Q: What does r2SCAN+D4 give for ordered Zr$_{0.5}$Ti$_{0.5}$Se$_2$ in No. 10?
A: The bulk modulus is 32 GPa.

Q: What does r2SCAN meta-GGA give for Ga$_2$MgSc in No. 123?
A: The bulk modulus is 74 GPa.

Task: estimate the r2SCAN+U result for Mn24Si8O32BrF15 in P1.
Answer: volumetric mass density 4.10 g/cm^3 and decomposition energy ΔE$_d$ (compound minus competing phases) 12 meV atom⁻¹

Task: estimate the r2SCAN meta-GGA result for Ag4SiO4 in P42/n.
Answer: atomic volume 14.5 A^3/atom
Experiment gives it a volume of 14.75 Å³/atom (diffraction).

Task: estimate the r2SCAN meta-GGA result for BaMg2P2 in P-3m1.
Answer: formation energy from the elements -1.13 eV atom⁻¹

Task: estimate the HSE06 hybrid DFT result for tetragonal trirutile Ta$_2$CrO$_6$.
Answer: calculated band gap 0.98 eV

Q: What does r2SCAN, averaged at 300 K, over all directions give for Al$_2$GeSe in No. 122?
A: The average effective mass of holes is 0.56 m0.

Task: estimate the r2SCAN meta-GGA result for the (101) surface of L10 NiPt in P4/mmm.
Answer: meta-GGA (r2SCAN) adsorption energy for *H -0.43 eV, meta-GGA (r2SCAN) adsorption energy for *S -1.669 eV and r²SCAN adsorption energy difference ΔE_H* − ΔE_S* 1.24 eV

Q: What does r2SCAN+U give for NiGdO$_2$ in No. 12?
A: The elongation of the Wulff shape is 1.35, the flatness of the crystal's equilibrium form is 1.02, the dominant facet family's share of the equilibrium crystal shape (ECS) area is 54 %, the weighted surface energy of the Wulff shape is 0.78 J/m^2, the nanoparticle formation energy (size 5 nm) is -2.281 eV atom⁻¹ and the degree of sphericity of the equilibrium crystal habit is 0.84.

Task: estimate the HSE06+D3 result for Mg2NbN3 in Cmcm.
Answer: net spin moment 0.00 Bohr magnetons per atom

Task: estimate the HSE06 hybrid DFT result for Ga$_2$SrTe$_2$Se$_2$ in No. 66.
Answer: atomic volume 30.8 A^3/atom

Q: What does r2SCAN meta-GGA give for Nb$_2$TiC$_2$ in No. 166?
A: The volumetric mass density is 6.83 g/cm^3, the decomposition energy ΔE$_d$ (compound minus competing phases) is -14 meV atom⁻¹, the crystal binding energy relative to isolated atoms is 7.32 eV atom⁻¹ and the density of states at the Fermi level is 0.23 per eV per atom.

Q: What does r2SCAN meta-GGA give for P$_{\mathrm{i}}$ in Ni$_{12}$BaB$_6$ in No. 166 (remark: with one B atom pushed out of its site, with the framework broken)?
A: The P–host binding energy for a single guest atom is -0.11 eV.

Q: What does r2SCAN meta-GGA give for GaIrMg in No. 24?
A: The volumetric mass density is 9.94 g/cm^3, the decomposition energy ΔE$_d$ (compound minus competing phases) is 18 meV atom⁻¹, the crystal binding energy relative to isolated atoms is 4.40 eV atom⁻¹ and the density of states at the Fermi level is 0.25 per eV per atom.

Task: estimate the HSE06 hybrid DFT result for CaAlO$_4$B in No. 37.
Answer: calculated band gap 6.63 eV

Task: estimate the r2SCAN meta-GGA result for Cd$_2$SrP$_2$ in No. 164.
Answer: shear modulus G 37 GPa and Young's modulus 92 GPa